DFT results

SrScSn (P4/nmm) was studied in PET-OMAD-S (machine-learned potential), where its volume equals 30 Å³/atom. Li2BaAs2 (I4/mmm) was studied in DFT-HSE06, where its volume equals 22 Å³/atom. Within DFT-PBEsol, Sr3In3Sn2GeH3 (R3) is found to have a volume of 23 Å³/atom. Within DFT-PBEsol, BaCuNiF6 (C2) is found to have a volume of 15 Å³/atom. MoMnGaC (P-3m1) was studied in DFT-PBEsol, where its volume equals 12 Å³/atom. Within DFT-PBEsol, WNiAl (Cmmm) is found to have a volume of 13 Å³/atom. Mg2YPd4Al (R-3m) was studied in DFT-PBEsol, where its volume equals 17 Å³/atom. Within PET-OMAD-S (machine-learned potential), WOs2Sn (P4/mmm) is found to have a volume of 16 Å³/atom. CsRbK2Na4Se4 (I4mm) was studied in DFT-HSE06, where its volume equals 31 Å³/atom. Within DFT-r2SCAN, KBiO2 (C2/c) is found to have a volume of 19 Å³/atom. In the lab, it shows a volume of 18.92 Å³/atom (diffraction). Within PET-OMAD-S (machine-learned potential), Zr3Hf3Ge2P (P-62m) is found to have a volume of 19 Å³/atom. Cu5P2 (Ibam) was studied in DFT-PBEsol, where its volume equals 12 Å³/atom.